Simulation summary

LAK gives 18R-ZnS a calculated E_g (direct) of 3.341 eV. As measured, ZnS (sphalerite, F-43m) has a band gap of 3.6 eV (at Γ).

GGA-PBEsol predicts that LaCu2Ge2 (I4/mmm, #139) has a DOS within ~0.2 eV of E_F of 0.281 states/eV per atom.

r²SCAN predicts that Zr2TiPdSi4 (Pm, #6) ((010) plane strained biaxially by +1.2%) has an a-axis length of 5.097 Å, a b lattice parameter of 3.669 Å, a c lattice constant of 7.296 Å, a mass density of 5.466 g/cm3, a mean nearest-neighbor separation of 2.514 Å and a minimum first-shell coordination distance d_min of Zr of 2.686 Å.

GGA-PBE gives a 2D sheet of GaN a CBM depth below vacuum of 3.12 eV.

GFN1-xTB (tight binding) gives anatase (TiO2) ((100) plane strained biaxially by -1.6%) (remark: doubtful) an effective mass of electrons of 1.05 m0. Experiment gives unstrained TiO2 (anatase, I41/amd) an electron mass of 1 m_e (approximate).

GGA-PBEsol gives ordered Ga0.5Al0.5N (P3m1, #156) ((0001) plane strained biaxially by +3%) a lattice strain perpendicular to the (0001) planes of -1.571 %.

PET-MAD-S 1.6 (machine-learned potential) gives Ta2NbWO8 (P-1, #2) an atomic volume of 11.6 Å3/atom.

r²SCAN gives HfZr2MoC2N2 (Cm) (+1.5% biaxial strain in the (001) plane) a calculated energy band gap of 0.00 eV.

SevenNet-0 (machine-learned potential) gives Mn2Co3Pt (Cmmm, #65) a ΔH_f of -0.01 eV/atom.

GGA-PBEsol predicts that ZrS2 (P42/nmc, #137) (remark: doubtful: it includes the strain energy of another functional's geometry) has a ΔH_f of -1.42 eV/atom. When ZrS2 (hexagonal, P-3m1) is measured, the formation enthalpy is -577.4 kJ/mol, or -1.995 eV/atom (298 K).

GGA-PBE gives elpasolite Cs2LiLaCl6 (Fm-3m, #225) (at 1 GPa) an atomic volume of 30.4 Å3/atom.

r²SCAN gives ordered In0.4Ga0.6P (R3m, #160) a mass density of 4.402 g/cm3, a mean nearest-neighbor separation of 2.405 Å, an a-axis length of 3.979 Å, a c lattice constant of 48.99 Å and an average P-site bond length (4 nearest neighbors) of 2.443 Å.

vdW-DF-C09 gives MgCdZnO3 (P21) (+1.5% biaxial strain in the (001) plane) an effective mass of electrons of 0.20 m0.

SevenNet-l3i5 (machine-learned potential) predicts that rhombohedral BiFeO3 (R3c) (+0.5% biaxial strain in the (0001) plane) has an atomic volume of 13.0 Å3/atom. As measured, unstrained BiFeO3 (R3c) has a volume of 12.46 Å³/atom (298 K, diffraction).

GGA-PBE predicts that ZrMoN2 (R-3m, #166) ((10-10) plane strained biaxially by +0.75%) (remark: doubtful) has an elastic strain energy of 1.477 meV/atom.

vdW-DF-C09 predicts that Cd5Ga3 (Pmmm, #47) (remark: doubtful) has a DOS within ~0.2 eV of E_F of 0.339 states/eV per atom.

GGA-PBE predicts that ordered Ta0.5Nb0.5O2 (Cmmm, #65) (at 8 GPa) has an a-axis length of 6.961 Å, a b lattice parameter of 6.969 Å, a c lattice constant of 2.871 Å, a mass density of 8.056 g/cm3, a mean nearest-neighbor separation of 2.003 Å and a minimum first-shell coordination distance d_min of Nb of 2.013 Å.

GGA-PBE gives YLuO3 (P3m1) (+3% biaxial strain in the (0001) plane) an atomic volume of 13.8 Å3/atom.

HSEsol predicts that ordered LiTa0.5Nb0.5O3 (C2/c, #15) (remark: doubtful: it includes the strain energy of another functional's geometry) has an energy relative to the ordered C2 structure of -0.135 meV/atom.

vdW-DF-cx gives GaS (R-3m) a ΔH_f of -0.78 eV/atom. Measurements on GaS (P63/mmc) find a formation enthalpy of -210 kJ/mol (298 K).

RPBE gives hexagonal La2O2S (biaxially strained by +1.5% in the (0001) plane, cell otherwise fixed) a lowest Γ-point phonon frequency excluding acoustic modes (imaginary reported as negative) of 97.62 1/cm.

GGA-PBEsol gives CoPd (P3m1, #156) (uniaxial ε_[1-100] = +1.5%, ε_⊥ = 0) a magnetic moment per atom of 1.07 Bohr magnetons per atom. Experimentally, unstrained CoPd (phase not stated) has a saturation moment per atom of 1.16 μB.

PET-OMat-S (machine-learned potential) gives Ga2CS (R3m, #160) an atomic volume of 16.5 Å3/atom.

GGA-PBE predicts that Mg2PdZn (P4/mmm, #123) (-1% strain applied along the [110] axis) has a lowest Γ-point phonon frequency excluding acoustic modes (imaginary reported as negative) of 99.71 1/cm.

WC gives PbHgSe2 (P3m1, #156) a calculated E_g (direct) of 0.490 eV.

PBE+U predicts that Co2InGaO5 (P63/mmc, #194) has a ΔH_f of -1.77 eV/atom.

PET-OMat-S (machine-learned potential) gives TaNb5N6 (R32, #155) (at 9 GPa) an atomic volume of 10.8 Å3/atom.

GGA-PBEsol predicts that CoNi4Cu5 (P-6m2, #187) (biaxially strained by -2.25% in the (0001) plane, cell otherwise fixed) (remark: doubtful) has a mean nearest-neighbor separation of 2.403 Å, a minimum first-shell coordination distance d_min of Co of 2.403 Å and a maximum distance from Co to its first-shell neighbors of 2.477 Å.

r²SCAN predicts that HfTi2V2N5 (R-3m, #166) (uniaxial ε_[0001] = +1.6%, ε_⊥ = 0) has a DOS within ~0.2 eV of E_F of 0.502 states/eV per atom, an elastic strain energy of 3.564 meV/atom and an applied uniaxial stress (σ > 0 for tension) of 7.667 GPa.

GGA-PBE predicts that HfWN2 (P-6m2) has a DOS within ~0.2 eV of E_F of 0.165 states/eV per atom and a mean carrier speed at the Fermi energy of 2.612 10⁵ m/s.

PET-OMat-S+D3(BJ) (machine-learned potential) gives TiSn2S6 (P-3m1, #164) a C44 of 5.98 GPa and a ν (Hill average) of 0.279.

GW (G₀W₀@LDA) predicts that ordered Hf0.5Zr0.5O2 (P-4m2, #115) has a calculated energy band gap of 6.11 eV.